Calculated properties

TlFe(SeO$_4$)$_2$ (P321, #150)
functional: r2SCAN+U
volume: 15.8 Å³/atom

KAlS$_2$ (Pna2$_1$, #33)
functional: HSEsol
volume: 24.9 Å³/atom

Sr$_3$Cr$_2$O$_8$ (C2, #5)
functional: r2SCAN+U
volume: 13.8 Å³/atom
lab value: Sr3Cr2O8 (R-3m): volume = 13.89 Å³/atom (diffraction)

LaB3O6 (Cc)
functional: HSE06
volume: 8.7 Å³/atom
lab value: LaB3O6 (C2/c): volume = 10.53 Å³/atom (diffraction)

Ce3Co2Pd2P4 (Immm)
functional: r²SCAN
volume: 17.5 Å³/atom

EuSc4S5 (R-3m)
functional: r²SCAN
volume: 18.9 Å³/atom

AgAsS2 (R-3)
functional: r2SCANh
volume: 22.1 Å³/atom
lab value: volume = 21.44 Å³/atom (diffraction)

TlMnCrTe$_2$ (I$\bar{4}$m2, #119)
functional: r²SCAN
volume: 28.3 Å³/atom

BaNiS$_2$ (P4/nmm, #129)
functional: PBE
volume: 21.8 Å³/atom
lab value: volume = 21.82 Å³/atom (diffraction)

EuRh2Be3 (P6/mmm)
functional: PBE
volume: 14.3 Å³/atom

V$_4$O$_3$(PO$_4$)$_2$ (P$\bar{1}$, #2)
functional: r²SCAN
volume: 10.5 Å³/atom

La$_2$Ir$_3$PtSi$_4$ (P$\bar{4}$m2, #115)
functional: PBE
volume: 17.8 Å³/atom